DFT results

compound, space group, case, theory, remark, result, expt.
Pb2ZrTiO6, "R3m, #160", -, PBEsol, -, volume per atom 13.3 A^3/atom, -
WSe2, -, "sheet, +0.5% biaxial strain in its plane", r2SCAN+rVV10, -, VBM depth below vacuum 5.37 eV, -
NiPS3, "C2/m, #12", -, HSE06, -, calculated bandgap energy 2.83 eV, band gap = 1.6 eV
hexagonal Ag2O, -, uniaxial strain ∥ [11-20]: +2%, PBE+D4, -, volume per atom 14.1 A^3/atom, unstrained Ag2O (Pn-3m): volume = 17.50 Å³/atom (diffraction)
WMoO6, "P4/n, #85", uniaxial strain ∥ [100]: -1%, PBEsol, -, calculated bandgap energy 0.80 eV, -
Fe2MnAs2O10, "Fddd, #70", -, PBE+U, -, cell parameter a 7.309 angstrom; b lattice parameter 11.27 angstrom; c 17.48 angstrom, -
ZrNb2TiSi4, "Pmm2, #25", -, PBE, -, D(E) averaged from about 0.2 eV below to about 0.2 eV above E_F 0.563 states/eV per atom, -
vacancy-ordered double perovskite Cs2TiCl6, -, -, GW (G0W0@PBEsol), -, calculated E_g^dir 4.977 eV, -
fcc In, -, -, SCAN, -, D(E) averaged from about 0.2 eV below to about 0.2 eV above E_F 0.424 states/eV per atom; average Fermi velocity 15.33 10⁵ m/s, -
Lu12FeNi2Al2, "I4/mmm, #139", -, PBE, -, formation enthalpy -0.24 eV atom⁻¹, -
GaAlO3, "Pm-3m, #221", -, SevenNet-l3i5 (machine-learned potential), -, volume per atom 9.8 A^3/atom, -
Ba2ZrPbO6, "P4/mmm, #123", -, r2SCAN, -, density 7.273 g/cm^3; mean nearest-neighbour distance 2.282 angstrom; cell parameter a 4.250 angstrom; c 8.460 angstrom; mean Zr-site bond distance (CN = 6) 2.107 angstrom, -
HfSi3C2Ge2, "P3m1, #156", at p = 12 GPa, PW91, -, D(E) averaged from about 0.2 eV below to about 0.2 eV above E_F 0.248 states/eV per atom, -
Ca3Mn2O7, "Cmcm, #63", uniaxial strain ∥ [001]: -1.2%, PBE, -, cell parameter a 19.21 angstrom; b lattice parameter 5.410 angstrom; c 5.227 angstrom; density 4.185 g/cm^3; mean nearest-neighbour distance 2.005 angstrom; shortest Ca–neighbor distance in the first coordination shell 2.300 angstrom, "Ca3Mn2O7 (Cmcm): a = 19.37, b = 5.27, c = 5.27 Å (diffraction, on the paper's own axes)"
InB7N4P4, "Pmm2, #25", -, PET-MAD-S 1.6+D3(BJ) (machine-learned potential), -, formation enthalpy -0.37 eV atom⁻¹, -
BeHgZn2Te4, "C2, #5", "(001) plane strained biaxially by +2.4%, remaining dimensions unchanged", HSE06@PBE, -, calculated bandgap energy 1.54 eV, -
Li2AuP, "P6_3/mmc, #194", +1.2% isotropic strain within the (0001) plane, MACE-MPA-0 (machine-learned potential), without LO-TO splitting, highest-frequency Γ mode without LO–TO splitting 391 1/cm, -
K2NiO2, I4/mmm, -3% biaxial strain in the (001) plane, PET-OMat-S (machine-learned potential), -, E_strained − E_unstrained 6.196 meV per atom; half-trace of the in-plane stress tensor (compression negative) -1.707 GPa, -
NiSb, "F-43m, #216", -, rSCAN, -, formation enthalpy 0.21 eV atom⁻¹, "NiSb (P63/mmc): formation enthalpy = -66 kJ/mol (298 K, thermochemical tables)"
HfZr3Ru2N6, P-3m1, -, PBEsol, -, formation enthalpy -0.89 eV atom⁻¹, -
B6P, "R-3m, #166", -, PBE, -, formation enthalpy -0.30 eV atom⁻¹, "formation enthalpy = -129.7 kJ/mol (298 K, from white phosphorus; uncertainty up to 25 kcal/mol; assumed Debye temperature used, vapour equilibrium)"
LiPd2FeO4, "C2/m, #12", +1% isotropic strain within the (010) plane, PBEsol, -, magnetization M 0.28 Bohr magnetons per atom, -
AlSc4N5, R-3m, -, PBE, doubtful: it includes the strain energy of another functional's geometry, formation enthalpy -1.75 eV atom⁻¹, -
B3P2As, I-4m2, -1% uniaxial strain along [100], r2SCAN+D3(BJ), -, volume per atom 12.1 A^3/atom, -
SnSi4C5, "P3m1, #156", -3.6% isotropic strain within the (0001) plane, GW (G0W0@PBE), -, calculated bandgap energy 0.86 eV, -
NbMo7N8, "P3m1, #156", uniaxial strain ∥ [0001]: -2%, PBE, -, avg. transverse strain ε_T 0.677 %, -
HfReS2Te2, "Imm2, #44", -, PBE, -, formation enthalpy -0.69 eV atom⁻¹, -
In5AlSbPAs4, "Pm, #6", -, PBE, -, mean Al-site bond distance (CN = 4) 2.520 angstrom, -
BaTaO3, "Pm-3m, #221", "(111) plane strained biaxially by +2%, remaining dimensions unchanged", rev-vdW-DF2, -, D(E) averaged from about 0.2 eV below to about 0.2 eV above E_F 0.248 states/eV per atom; E_strained − E_unstrained 14.07 meV per atom; half-trace of the in-plane stress tensor (compression negative) 7.789 GPa, -
B2 MgAg, Pm-3m, +1.5% biaxial strain in the (001) plane, PBE, without LO-TO splitting, highest-frequency Γ mode without LO–TO splitting 192 1/cm, -
ScTaO4, "P-4m2, #115", -, PBEsol, -, cell parameter a 3.484 angstrom; c 5.134 angstrom; density 7.726 g/cm^3; mean nearest-neighbour distance 2.015 angstrom; shortest Ta–neighbor distance in the first coordination shell 1.979 angstrom; distance from Ta to its farthest first-shell neighbor 1.979 angstrom, -
Tl2SnPbI6, "P4/mmm, #123", -, PBEsol, -, reciprocal of the direction-averaged inverse hole effective mass 0.045 mₑ, -